Simulation summary

Compound & Space group & System & experimental value & Functional & Remark & Result \\
\hline
GaAl3As2Sb2 & P3m1 & +1.12% shear strain between [0001] and [11-20] & - & PBEsol & - & theoretical band gap 0.0 eV \\
orthorhombic yttrium indate & Pnma & [001], [010] shear strain component = +0.75% & unstrained YInO3 (P63cm): highest zone-centre phonon 611 cm⁻¹ (powder, 295 K, Raman) & r2SCAN & without LO-TO splitting & highest zone-center phonon frequency 630 cm⁻¹ \\